First-principles data

Crystal; Symmetry; expt.; Theory; Average volume per atom [Å3/atom]
TcRh; P-6m2, No. 187; -; r2SCAN; 13.8
Ca122; I4/mmm, No. 139; -; r2SCAN; 18.6
NiAs-type MgPo; P63/mmc; -; r2SCAN; 28.9
Mn3Co4Ge; I4/mmm, No. 139; -; r2SCAN; 11.5
CuAl3Sb2Te2; P-4m2, No. 115; -; r2SCAN; 28.4
SbAsTe3; R3m; -; HSE06+D3; 27.9
Zr5AlSn2; I4/mcm, No. 140; -; r2SCAN; 21.8
NbCu; Cmcm; -; r2SCAN; 14.8
ordered Sr0.5Ca0.5Si2; P-3m1, No. 164; -; r2SCAN; 22.4
MgZn2Se3; Cc, No. 9; -; r2SCAN+rVV10; 23.6
Hg2Zn2TeSe3; C2, No. 5; -; r2SCAN+rVV10; 26.8
osmium; Fm-3m, No. 225; Os (P63/mmc): volume 13.98 Å³/atom (diffraction); r2SCAN; 14.1
KNi2Ga9; P-62m; -; r2SCAN; 17.5
ruthenium trioxide; P6322, No. 182; -; r2SCAN; 10.5
Cu2ZnGeTe4; I-4; -; r2SCAN; 27.2
CaSnCl4; C2/m; -; HSE06; 33.9
Ba(SH)I; P63mc, No. 186; -; r2SCAN+rVV10; 33.1
Y2HgO4; C2/m; -; r2SCANh; 14.8
Mg2Ga2Te5; C2, No. 5; -; HSE06; 33.2
HfNi4Pd; F-43m, No. 216; -; r2SCAN; 12.6
Sr2NdMn2O7; I4/mmm, No. 139; -; r2SCAN; 12.3
NaGaO2; Pna21; volume 13.12 Å³/atom (diffraction); HSE06; 13.2
Sc3InSe6; R3, No. 146; -; r2SCAN0; 24.4
YHf2N3; P-3m1, No. 164; -; r2SCAN; 12.4